{"compound": "skutterudite CeRu4P12", "method": "OFR2", "atomic volume [Å³ per atom]": 15.3}
{"compound": "MgCu2-type CaAl2", "method": "AM05", "atomic volume [Å³ per atom]": 20.8, "experimental value": "volume 21.49 Å³/atom (diffraction)"}